| compound | symmetry | system | functional | remark | result | measured |
|---|---|---|---|---|---|---|
| ordered Sn2Se0.5S2.5 | Pm | - | r²SCAN+D3(BJ) | - | mass density 5.034 g/cc; mean nearest-neighbour (NN) spacing 2.650 angstrom; unit-cell edge length a 6.712 angstrom; b 3.871 angstrom; c 9.334 angstrom; angle between the a and c axes of the conventional cell 103.7 degrees | - |
| KAg2AsCl6 | R-3 | - | PET-MAD-S 1.6 (machine-learned potential) | - | bulk modulus K 17 GPa | - |
| Al2 B1 Ga2 P5 | R3m | on the lattice of Ga2Al2BAs5 | MS0 | - | calculated band gap Eg 1.34 eV | - |
| anosovite-type Ta3N5 | - | +0.75% biaxial strain in the (010) plane | DFT (r2SCAN) | - | frequency of the lowest Γ-point optical mode (negative values denote imaginary frequencies) 86.22 1/cm; average κL at 300 K 12.21 W/(m K); lattice thermal conductivity (κxx + κyy + κzz)/3 at 300 K with one isotope per element 12.21 W/(m K) | - |
| Ba2PtO4 | Cmmm | - | DFT (PBEsol) | - | ΔHf -1.77 eV per atom | - |
| Al1 As4 B3 | R3m | at 20 GPa | DFT (r2SCAN) | without LO-TO splitting | highest-frequency Γ mode without LO–TO splitting 776 1/cm | - |
| strontium palladium telluride (SrPdTe) | I4_1md | - | DFT (r2SCAN) | - | volume per atom 27.3 Å3/atom | - |
| Al3As2Sb | P3m1 | at 4 GPa | DFT (PBEsol) | without LO-TO splitting | highest-frequency Γ mode without LO–TO splitting 397 1/cm | - |
| Br1 Cl1 Mg2 S4 Sb2 | Cm | - | PET-OMAD-S (machine-learned potential) | - | bulk modulus K 37 GPa | - |
| In4NPAs2 | I-4 | - | PBE0 | - | calculated direct gap Eg,dir 0.743 eV | - |
| As1 B3 P1 Sb1 | Cm | -0.8% uniaxial strain along [100] | DD-RSH-CAM | - | calculated direct gap Eg,dir 1.644 eV | - |
| C2 Cu1 N2 S2 | C2/m | - | r²SCAN+rVV10 | - | volume per atom 16.4 Å3/atom | C2 Cu1 N2 S2 (P-1): volume = 17.25 Å³/atom (300 K, diffraction) |
| calcium tin nitride (CaSnN2) | I-42d | - | DFT (PBEsol) | without LO-TO splitting | highest-frequency Γ mode without LO–TO splitting 646 1/cm | - |
| tin mercury sulfide (SnHg3S4) | P-43m | - | TM | - | orientationally averaged effective hole mass (harmonic average) 0.927 m_0 | - |
| yttrium silver sulfide (YAgS2) | P-42_1m | - | DFT (PBEsol) | doubtful | static dielectric constant ε0 17.7 | - |
| C4 Si1 Ti1 V2 | Pmm2 | - | DFT-LDA | - | average DOS within approximately ±0.4 eV of the Fermi level 0.466 states/eV per atom; energy relative to the composition-weighted average of TiSi3C4 and TiV3C4 in their Pmm2 forms 69.92 meV atom⁻¹ | - |
| indium gallium aluminum nitride (InGaAlN3) | Cmc2_1 | - | PET-MAD-S 1.6 (machine-learned potential) | - | volume per atom 12.3 Å3/atom | - |
| intermetallic ScRhGaAl4 | P4/mmm | - | DFT (PBEsol) | - | bulk modulus K 107 GPa | - |
| intermetallic Ca6AgAuAl4 | I4/mmm | - | DFT (r2SCAN) | - | ΔHf -0.32 eV per atom | - |
| intermetallic HfZr4Ag | P4/mmm | - | DFT (PBEsol) | - | average DOS within approximately ±0.2 eV of the Fermi level 1.065 states/eV per atom; Voigt–Reuss–Hill shear modulus 37.93 GPa; E_Hill 101.5 GPa; stiffness matrix element C11 158.9 GPa; stiffness matrix element C12 52.87 GPa; stiffness matrix element C13 95.66 GPa | - |
| Pt1 S2 Se4 V2 | P3m1 | - | hybrid DFT (HSE06) | - | average DOS within approximately ±0.2 eV of the Fermi level 0.234 states/eV per atom; spin polarization near EF 52.94 %; largest local spin magnetic moment μ_spin 1.690 μ_B | - |
| CdAl4O7 | C2/c | - | DFT (PBEsol) | - | ΔHf -2.71 eV per atom | - |
| C2BiO3 | C2/m | -2.4% biaxial strain in the (100) plane, other dimensions held | GW (G₀W₀@r²SCAN) | - | calculated band gap Eg 3.87 eV | - |
| magnesium platinum arsenide (Mg2Pt3As) | R-3m | - | DFT (r2SCAN) | - | frequency of the lowest Γ-point optical mode (negative values denote imaginary frequencies) -51.46 1/cm | - |